Task: estimate the DFT (PBEsol) result for Ni<sub>3</sub>Pt (Pm-3m) (with the lattice vectors of Ni<sub>3</sub>Fe).
Answer: highest spin moment of any atom 0.593 μB

Q: What does DFT (PBE) give for MnCoP (P-62m)?
A: The highest spin moment of any atom is 2.773 μB.

Task: estimate the PBEsol+U result for MnZn<sub>5</sub>O<sub>6</sub> (Cm) (remark: not the ground state).
Answer: highest spin moment of any atom 4.570 μB

Task: estimate the r2SCAN meta-GGA result for CsCr<sub>4</sub>O<sub>8</sub> (I4/m).
Answer: highest spin moment of any atom 2.470 μB

Task: estimate the WC result for Sr<sub>2</sub>MgReO<sub>6</sub> (Fm-3m) (under 20 GPa) (remark: doubtful).
Answer: highest spin moment of any atom 0.000 μB

Q: What does PBE+U give for V<sub>3</sub>NiP<sub>4</sub>O<sub>16</sub> (Pm)?
A: The highest spin moment of any atom is 1.900 μB.

Q: What does optB86b-vdW give for Ti3ReS8 (P-6m2) (on the lattice of Mo3ReS8)?
A: The highest spin moment of any atom is 0.001 μB.

Q: What does r2SCAN meta-GGA give for Cr<sub>2</sub>FeCoO<sub>6</sub> (R3) (+1% isotropic strain within the (11-20) plane)?
A: The highest spin moment of any atom is 3.879 μB.

Task: estimate the DFT (PBE) result for Mn<sub>3</sub>Ir<sub>5</sub>C<sub>2</sub> (Amm2).
Answer: highest spin moment of any atom 4.020 μB

Task: estimate the r2SCAN meta-GGA result for NaMnSn2F11 (C2/m).
Answer: highest spin moment of any atom 4.630 μB

Task: estimate the PBE+U result for EuPdRhGe<sub>2</sub> (P4/nmm).
Answer: highest spin moment of any atom 6.710 μB

Q: What does DFT-LDA give for CaRuO<sub>2</sub>Se (P4/mmm) (under 5 GPa) (remark: doubtful)?
A: The highest spin moment of any atom is 0.000 μB.

Task: estimate the r2SCAN meta-GGA result for FeGa2S4 (P-42m) (remark: not the ground state).
Answer: highest spin moment of any atom 3.196 μB

Task: estimate the HSE03 result for YCrAsS (P4/nmm) (on the lattice of LaCrAsS).
Answer: highest spin moment of any atom 3.376 μB

Task: estimate the BLYP result for olivine LFP (+1.5% axial strain in the [100] direction) (remark: not the ground state).
Answer: highest spin moment of any atom 3.609 μB
In the lab, unstrained LiFePO4 (olivine, Pnma) shows an ordered moment of 3.93 μB (single crystal, for Fe, 10 K, single-crystal neutron diffraction).

Task: estimate the DFT-LDA result for LaCrO3 (Pm-3m) (remark: not the ground state).
Answer: highest spin moment of any atom 2.808 μB
Measurements on LaCrO3 (Pnma) find an ordered moment of 2.8 μB (powder, for Cr, neutron diffraction).